At the DFT (PBEsol) level, ordered HfSn$_{0.5}$Ge$_{0.5}$O$_4$ (C2/m) shows a V/N of 11 A^3/atom.
At the PET-OMat-S (machine-learned potential) level, MnP-type NiSi (Pnma) shows a V/N of 12 A^3/atom. Measurements on it find a volume of 12.09 Å³/atom (diffraction).